We ran DFT-PBEsol on Al2Fe8Si (C2/m, monoclinic) (alternating spin-up and spin-down (010) planes) and found that its volume is 10.9 A^3/atom.
We ran DFT (r2SCAN) on Al5NiAgBa (C2/m, monoclinic) (-1.5% [010] uniaxial strain) and found that its volume is 19.3 A^3/atom.
Measurements on Re2U (Cmcm) find a volume of 18.12 Å³/atom (diffraction). We ran DFT (LDA) on Re2U (Cmcm, orthorhombic) and found that its volume is 17.3 A^3/atom.
We ran DFT (r2SCAN) on Fe6MnGe6 (Immm, orthorhombic) and found that its volume is 13.6 A^3/atom.
We ran DFT (r2SCAN) on RuTaSc (Pmmm, orthorhombic) and found that its volume is 17.3 A^3/atom.
When CrNi2S4 (I-42m, tetragonal) is calculated with rev-vdW-DF2, the volume is 18.2 A^3/atom.
We ran DFT-PBEsol on ZnCu2Ca2O2S2 (I4/mmm, tetragonal) (under biaxial strain of -3% in the (100) plane) and found that its volume is 13.7 A^3/atom.
When RbCdInI4Br2 (C2) (+1.5% biaxial strain in the (001) plane) is calculated with DFT-PBEsol, the volume is 41.4 A^3/atom.
When SrMg2La (Fm-3m) is calculated with PET-OMat-S (machine-learned potential), the volume is 33.7 A^3/atom.
We ran rVV10 on CuOBr (Pna21, orthorhombic) and found that its volume is 19.8 A^3/atom.
When Sc4GaC2Pb (P-6m2, hexagonal) is calculated with PET-OMAD-S (machine-learned potential), the volume is 17.6 A^3/atom.
Measurements on AlLiO2 (P41212) find a volume of 10.52 Å³/atom (diffraction). We ran rigid-ion Morse (force field) on AlLiO2 (P63/mmc, hexagonal) and found that its volume is 9.9 A^3/atom.
When Ba2Zn2Ge (C2/c) is calculated with DFT (r2SCAN), the volume is 29.0 A^3/atom.
When AlB4P5 (R3m, rhombohedral) is calculated with DFT-PBEsol, the volume is 13.0 A^3/atom.
When Ti2CaBaO6 (P4/mmm, tetragonal) is calculated with DFT-PBEsol, the volume is 11.9 A^3/atom.
Measurements on GaCuSe2 (I-42d) find a volume of 21.76 Å³/atom (293 K, diffraction). We ran DFT (r2SCAN) on GaCuSe2 (P42/m, tetragonal) and found that its volume is 27.5 A^3/atom.
When G-phase Al12Mn (under biaxial strain of +1.5% in the (001) plane) is calculated with DFT-PBEsol, the volume is 16.1 A^3/atom.
We ran DFT-PBEsol on Cr2LaSi2 (I4/mmm, tetragonal) (-1.6% [110] uniaxial strain) and found that its volume is 17.1 A^3/atom.
We ran MACE-MPA-0 (machine-learned potential) on Al2La4O (I4/mmm, tetragonal) and found that its volume is 28.1 A^3/atom.
We ran SevenNet-0+D3(BJ) (machine-learned potential) on ZnBeSiGeAs4 (C2, monoclinic) (C2 ordering) and found that its volume is 20.3 A^3/atom.
We ran MACE-MPA-0+D3(BJ) (machine-learned potential) on CaS2O5 (C2/c) and found that its volume is 15.7 A^3/atom.
We ran DFT-PBEsol on Fe3RuTa4 (P4/mmm, tetragonal) and found that its volume is 14.4 A^3/atom.
We ran MACE-MPA-0 (machine-learned potential) on Sc3S (Cmcm, orthorhombic) and found that its volume is 20.2 A^3/atom.
Experimentally, unstrained AlCuO2 (P63/mmc) has a volume of 9.99 Å³/atom (diffraction). We ran hybrid DFT (HSE06) on 2H-AlCuO2 (under biaxial strain of +1.5% in the (10-10) plane) and found that its volume is 10.2 A^3/atom.